Q: What does r²SCAN give for CoIrCuGe (F-43m)?
A: The real part of the dielectric constant at a wavelength of 633 nm is -3.1 and the ε″(633 nm) is 15.

Q: What does r2SCAN+U+rVV10 give for triclinic TlCaCo2Br8 (No. 2)?
A: The E_hull is 117 meV/atom, the theoretical density is 4.51 g/cm³ and the SOC-corrected formation energy is -0.961 eV per atom.

Q: What does r2SCAN+rVV10 give for Ba2CaSe3 (P-3m1)?
A: The volume is 32 A^3/atom.

Q: What does r2SCAN shifted to the HSE06 gap give for monoclinic indium sulphide (No. 12)?
A: The calculated absorption threshold measured from the band-gap energy is 0.36 eV, the direct absorption onset at α = 10 μm⁻¹ is 3.13 eV, the absorption coefficient at 589 nm from direct transitions is 1.9 per μm and the limiting efficiency of a 0.5-micrometre-thick solar cell based on the direct absorption spectrum is 23.3 %.

Q: What does r²SCAN give for CrP4 (C2/c)?
A: The shear modulus is 78.1 GPa, the modulus of elasticity in tension is 184 GPa, the Poisson coefficient is 0.18, the theoretical density is 3.76 g/cm³, the B is 88.1 GPa and the universal elastic anisotropy index is 2.6.
Measurements on it find a bulk modulus of 132.3 GPa (powder, X-ray diffraction in a diamond anvil cell).

Q: What does r2SCAN shifted to the HSE06 gap give for orthorhombic La(OH)2Cl (No. 62)?
A: The direct absorption onset at α = 1 μm⁻¹ is 6.61 eV, the calculated absorption threshold measured from the band-gap energy is 0.28 eV, the direct absorption onset at α = 10 μm⁻¹ is 6.92 eV, the absorption coefficient at 589 nm from direct transitions is 0.00 per μm and the limiting efficiency of a 0.5-micrometre-thick solar cell based on the direct absorption spectrum is 0.0 %.

Q: What does HSE give for Li4(O2)9 (P21/c)?
A: The calculated direct gap E_g^dir is 1.05 eV.

Q: What does r2SCAN+U+rVV10 give for PbMnBr6 (P-31m)?
A: The electron effective mass m_n* (density of states) is 10 m_0, the N_C (300 K) is 7.9e+20 cm^-3, the gap to the next-higher conduction band in the same spin channel is 0.00 eV, the ΔE from CBM to opposite-spin CBM is 2.17 eV, the effective hole mass is 1.0 m_0 and the hole density-of-states effective mass is 1.4 m_0.

Task: estimate the r²SCAN result for SrCuScSe2S (Cmcm).
Answer: B/G ratio 1.65, longitudinal acoustic velocity 4.79 km/s, transverse speed of sound 2.77 km/s, Debye sound velocity v_D 3.08 km/s, characteristic Debye temperature Θ 329 K and minimal lattice thermal conductivity (k_min) 0.74 W/m-K

Q: What does r²SCAN give for Cu3V4S8 (Cm)?
A: The CIE L* is 66, the a* value is -1, the CIELAB b* is 6 and the C* is 6.

Q: What does r²SCAN give for monoclinic Fe4B3 (No. 15)?
A: The slope of ln(magnetic moment) vs. ln(volume) is 1.28 and the B is 218 GPa.

Task: estimate the r²SCAN result for orthorhombic ScCuGe2 (No. 63).
Answer: volume-normalized absorption cross section of a small nanosphere in water (400–700 nm) 13 μm²/μm³ and volume-normalized absorption cross section of a small nanosphere in water (700–1350 nm) 4.0 μm²/μm³

Q: What does r²SCAN give for orthorhombic Sr2NiPdAs4 (No. 38) (remark: metallic, and in good metals electrons carry most of the heat)?
A: The B/G ratio is 2.38, the longitudinal acoustic velocity is 4.37 km/s, the transverse speed of sound is 2.27 km/s, the Debye sound velocity v_D is 2.54 km/s, the characteristic Debye temperature Θ is 274 K and the minimal lattice thermal conductivity (k_min) is 0.65 W/m-K.

Q: What does HSE give for orthorhombic Mg2AlO2(BO3) (No. 55)?
A: The calculated direct gap E_g^dir is 7.30 eV and the calculated band gap with SOC is 7.27 eV.

Q: What does r²SCAN give for cubic MgHfCoNi (No. 216)?
A: The unscreened free-carrier plasma energy ħω_p is 4.21 eV, the lowest plasmon energy is 14.59 eV, the −Re(ε)/Im(ε) at a wavelength of 633 nm is 0.04, the opaque-surface solar absorptance α_sol is 45 %, the visible light transmittance of a 10 nm film is 28 % and the absorptive part ε_2 of the interband dielectric function averaged from 800 to 2500 nm is 25.

Task: estimate the r²SCAN result for ScMg3Pt3 (Cmmm).
Answer: NN Sc–Pt separation 2.71 Å and NN Mg–Pt separation 2.73 Å

Task: estimate the HSE result for rhombohedral Ba2Hf7O16 (No. 148).
Answer: calculated direct gap E_g^dir 5.93 eV, calculated band gap with SOC 5.71 eV and calculated spin-orbit-corrected direct band-gap energy 5.92 eV

Q: What does HSE give for Fe3O2(BO3) (Pbam)?
A: The calculated direct gap E_g^dir is 1.55 eV.

Q: What does r²SCAN give for trigonal Fr2Zr(PO4)2 (No. 164)?
A: The electron effective mass m_n* (density of states) is 2.1 m_0, the N_C (300 K) is 7.5e+19 cm^-3, the energy difference between the first and second conduction bands is 0.26 eV, the effective hole mass is 6.2 m_0, the hole density-of-states effective mass is 15 m_0 and the 300 K effective density of valence-band states N_V is 1.5e+21 cm^-3.

Q: What does r²SCAN give for the 119Sn Mössbauer spectrum of monoclinic La2Pd3Sn2 (No. 12)?
A: The Sn Mössbauer isomer shift with respect to CaSnO3 or SnO2 is 1.87 mm/s, the Sn quadrupole splitting is 1.17 mm/s, the V_zz at the Sn nucleus is -13.9 ×10²¹ V/m² and the tin electric field gradient (EFG) asymmetry parameter is 0.32.

Task: estimate the r2SCAN+rVV10 result for orthorhombic ZnPt(NH3)4(C2O4)2·4H2O (No. 71).
Answer: E_hull 56 meV/atom, crystal binding energy relative to isolated atoms 4.20 eV per atom, theoretical density 2.53 g/cm³ and SOC-corrected formation energy -0.892 eV per atom

Task: estimate the r²SCAN result for rhombohedral SrBi2O3(TeO3) (No. 146).
Answer: first-order pressure coefficient of the electronic gap -191 meV/GPa, calculated bandgap volume deformation potential α_V 3.73 eV, calculated volume deformation potential of the minimum direct band gap 3.06 eV and B 19.6 GPa

Q: What does HSE give for Cu(HSO4)2 (P21/c)?
A: The calculated direct gap E_g^dir is 4.23 eV.

Q: What does r2SCAN+rVV10 give for needle-like SrHfSe3 (Pnma)?
A: The electron effective mass along the b axis is 0.25 m_0, the a-axis electron effective mass is 0.84 m_0 and the electron m* (∥ c) is 1.4 m_0.